Simulation summary

C2H6Se6 [P2_1/c], at 2 GPa by HSE06+D3(BJ) → calculated smallest direct gap 0.493 eV
samarium bismuth oxide (Sm2BiO2) [I4/mmm] by MACE-MPA-0 (machine-learned potential) → formation energy -2.7 eV/atom
palladium cobalt silicide (PdCo2Si4) [R-3m] by MACE-MPA-0 (machine-learned potential) → lowest optical phonon at the zone centre (negative if imaginary) 84.24 cm⁻¹
zinc-blende MgSe [F-43m], -3% biaxial strain in the (001) plane by mTASK → calculated band gap 5.6 eV [measured: unstrained MgSe (zinc blende, F-43m): band gap 4.05 eV (300 K)]
intermetallic ZrRhGa [P-62m] by HSE06 hybrid DFT → calculated band gap 0.0 eV
cesium iridium sulfide (CsIrS2) [P6_3/mmc] by DFT-LDA → elastic Debye temperature 293.8 K
lanthanum yttrium oxide (LaYO3) [Imma], +2% biaxial strain in the (100) plane by r2SCAN meta-GGA → calculated band gap 4.1 eV
kesterite CdCu2GeSe4 by PET-OMat-S (machine-learned potential) → formation energy -0.3 eV/atom
cubic BaZrO3 [Pm-3m], -1% biaxial strain in the (110) plane by HISS → electron effective mass 0.48 m_e
yttrium lutetium antimonide (Y4LuSb5) [I4/m] by DFT (PBEsol) → density of states within about 0.2 eV of the Fermi level 0.155 states/eV per atom
MgSiO3 [P2_1/c], +3% biaxial strain in the (100) plane, other dimensions held by EV93 → calculated smallest direct gap 5.405 eV [measured: unstrained MgSiO3 (enstatite, Pbca): band gap 8.8 eV (300 K, normal-incidence specular reflectance)]
enargite-type Cu3PSe4 by PBE0-1/3 → calculated band gap 2.4 eV [measured: band gap 1.4 eV (powder, 295 K, diffuse reflectance)]
InGa3SbAs3 [P1] by DFT (PBEsol) → volume 25 Å³/atom
Cl [Pbca] by HSE06+BSE → binding energy of the lowest direct exciton 3.285 eV, energy of the lowest bright exciton 3.143 eV
intermetallic Sc4FeAl3 [P4/mmm], +1.6% biaxial strain in the (001) plane by r2SCAN meta-GGA (remark: doubtful) → energy relative to the unstrained cell 3.205 meV/atom
Hg2Be4S3Se3 [P3m1] by TASK → hole mass (harmonic mean over directions) 0.823 m_e
Sb2TeO6 [Ccce] by r2SCAN meta-GGA → electron effective mass 0.62 m_e
intermetallic Ta8Nb3 [C2/m], at 3 GPa by WC → calculated band gap 0.0 eV
Zr2WAu [P4/mmm] by SCAN → density of states within about 0.2 eV of the Fermi level 0.724 states/eV per atom, mean Fermi velocity 4.377 10⁵ m/s
intermetallic MoRu6Co [Cmm2] by DFT (PBEsol) → density of states within about 0.2 eV of the Fermi level 0.951 states/eV per atom
intermetallic ZrFeCo4 [F-43m], -2.4% biaxial strain in the (001) plane by CHGNet 0.3.0 (machine-learned potential) → energy relative to the unstrained cell 8.329 meV/atom, mean in-plane stress, positive in tension -4.467 GPa
KAuPSe3 [C2/m], -1.2% uniaxial strain along [100] by DFT (PBEsol) → calculated band gap 0.7 eV [measured: unstrained KAuPSe3 (C2/m): band gap 1.93 eV (powder, 295 K, diffuse reflectance absorption edge)]
uranium oxide (U3O8) [Cmmm], +2.25% biaxial strain in the (010) plane, other dimensions held by PBEsol+SOC (remark: doubtful) → density of states within about 0.4 eV of the Fermi level 0.960 states/eV per atom, largest spin moment on one atom 0.474 μB, largest orbital moment on one atom, in size 0.737 μB
hafnium zirconium titanium telluride (HfZrTiTe6) [Cm] by DFT-LDA → density of states within about 0.2 eV of the Fermi level 0.358 states/eV per atom